DFT results

MgIn6Sn2 (10-11) (P-3m1), d_slab = 8.2 Å by HSE (remark: doubtful) => electronic DOS in a window of about ±0.2 eV centered on the Fermi energy 0.357 states/eV per atom
Al6As5Sb (P-4m2), Be substituting for Al (site 3 of 3), 1 in 12 by r²SCAN => unit-cell edge length a 4.006 Å, cell length c 17.46 Å, ⟨dNN⟩ (dopant site, 4-fold coordination) 2.381 Å, relative change in volume per atom -2.314 %
Ba2NiB2O6 (C2/m), (100) surface, 12.3 Å film by HSE => magnetization M 0.18 μB per atom
high-pressure clinoenstatite (MgSiO3) (C2/c) by PBEsol0 => calculated largest spacing between adjacent energy levels near the Fermi level 7.280 eV, calculated energy gap between occupied and unoccupied states 7.280 eV; vs measured: MgSiO3 (enstatite, Pbca): band gap = 8.8 eV (300 K, normal-incidence specular reflectance)
Ti4Mo3, (10-11) slab, roughly 11 Å in thickness, a {433} face of the cubic parent, outermost titanium substituted with hafnium by GGA-PBEsol => average nearest-neighbor distance ⟨dNN⟩ 2.632 Å, separation of the outermost nuclei along the surface normal 10.81 Å, distance from a substituent to the closest unsubstituted atom of the slab 2.723 Å
MnFeSi (10-10) (P-62m), d_slab = 10.9 Å by GGA-PBEsol => E_surf 2.75 J/m2
Ag2HgSnS4 (Pmn21) by r²SCAN => mass density 5.566 g/cm3, average nearest-neighbor distance ⟨dNN⟩ 2.463 Å, unit-cell edge length a 8.073 Å, unit-cell edge length b 7.213 Å, cell length c 6.796 Å, mean nearest-neighbour (NN) distance of sulfur for a coordination number of 4 2.527 Å; vs measured: Ag2HgSnS4 (orthorhombic): density = 5.774 g/cm³ (calculated from lattice parameters, X-ray)
Ti2Ge (P-62m), (10-10) surface, 6.0 Å film by GGA-PBEsol => electronic DOS in a window of about ±0.2 eV centered on the Fermi energy 1.690 states/eV per atom
ordered CdS0.4Te0.6 (1 0 0) (Imm2), d_slab = 4.4 Å by PET-OMat-S+D3(BJ) (machine-learned potential) => E_surf 0.35 J/m2
Ti2Bi (1 0 0) (I4/mmm), d_slab = 8.1 Å by LDA (remark: doubtful: it includes the strain energy of another functional's geometry) => E_surf 1.51 J/m2
Ni6Ge2Si (P-62m), Fe_Ni (13-fold site), sublattice concentration 1/18 by HSEsol => electronic DOS in a window of about ±0.4 eV centered on the Fermi energy 0.231 states/eV per atom, spin polarization near the Fermi level -7.79 %, total spin magnetic moment of the cell 2.868 μB, maximum spin magnetic moment on a single atom 2.897 μB
ZnHfN2 (11-20) (P3m1), d_slab = 9.7 Å by GGA-PBEsol => E_surf 1.64 J/m2
Sc6Zr2Ag (10-10) (P-62m), d_slab = 14.6 Å by HSE (remark: doubtful: it includes the strain energy of another functional's geometry) => E_surf 1.55 J/m2
Pt2AuAg8 (C2/m), (001) surface, 18.3 Å film by HSEsol => calculated bandgap energy 0.00 eV
Sc8FeCu2 (C2/m), neutral Sc interstitial, 33-atom cell, from the pure elements by GGA-PBEsol => E_form 2.11 eV
Ti3Al7 (P-1), Ga_Al (site 3 of 4), sublattice concentration 1/21 by r²SCAN => electronic DOS in a window of about ±0.4 eV centered on the Fermi energy 0.435 states/eV per atom
FeNi4 (I4/m) by PBEsol+DMFT => largest long-lived d-shell local moment in the paramagnetic state 2.454 μB, instantaneous d-shell moment (maximum over sites) 2.706 μB
D019 TiCo3 (P63/mmc) by BEEF-vdW => electronic DOS in a window of about ±0.2 eV centered on the Fermi energy 1.314 states/eV per atom, spin polarization near the Fermi level -67.03 %, maximum spin magnetic moment on a single atom 1.034 μB
Ca2Mg3La (1 0 1) (P4/mmm), d_slab = 11.1 Å by HSE12s => vacuum work function 3.05 eV
KSrRhH6 (1 1 0) (F-43m), d_slab = 10.8 Å by LDA => ionization potential (IP) 5.04 eV
Ta3Mo2Rh (0 1 0) (Cmmm), d_slab = 20.1 Å by HSE => calculated bandgap energy 0.00 eV
BaCuGe3 (1 0 0) (I4mm), d_slab = 9.0 Å by HSE12s+SOC (remark: doubtful: it includes the strain energy of another functional's geometry) => E_surf 0.62 J/m2
VCu5Al2 (Pmmm) by r²SCAN => electronic DOS in a window of about ±0.4 eV centered on the Fermi energy 0.286 states/eV per atom, maximum spin magnetic moment on a single atom 1.981 μB
Rb2SnZn2Te4 (C2/m), (010) surface, 6.7 Å film by HISS+SOC => electron affinity 1.80 eV
tin(IV) oxide (SnO2) (P6222) by GGA-PBEsol => volume per atom 22.7 Å³ per atom; vs measured: SnO2 (P42/mnm): volume = 11.91 Å³/atom (diffraction)
RbLaMo2O8 (P4/nnc) by N12-SX => calculated largest spacing between adjacent energy levels near the Fermi level 5.723 eV, calculated energy gap between occupied and unoccupied states 5.723 eV
Si3CSn2 (0 1 0) (Cm), d_slab = 7.7 Å by MS1 => electronic DOS in a window of about ±0.2 eV centered on the Fermi energy 0.459 states/eV per atom
ordered Rb0.2K0.8F (1 0 0) (C2/m), d_slab = 11.0 Å by r2SCAN+D4 => electron affinity 0.80 eV
Cs2CuAuI6 (1 0 0) (I4/mmm), d_slab = 4.0 Å by HSE => average nearest-neighbor distance ⟨dNN⟩ 2.839 Å, vertical distance between the film's topmost and bottommost nuclei 3.746 Å, minimum atomic pair distance r_min 2.406 Å
Cs2YbBrCl3 (Immm) by GGA-PBEsol => K0 20 GPa
Fe4Co6Ni5Pd (P1) by EAM (force field) (remark: doubtful: the cells may differ in a second way, such as a distortion that only some of them made, so their differences needn't come from the stated change) => formation energy referenced to the C2/m phases of Fe2Co3Ni3 and Fe2Co3Pd3 8.392 meV/atom
Y5IrZn4 (1 1 0) (P4/mmm), d_slab = 7.4 Å by HSE (remark: doubtful: it includes the strain energy of another functional's geometry) => E_surf 1.17 J/m2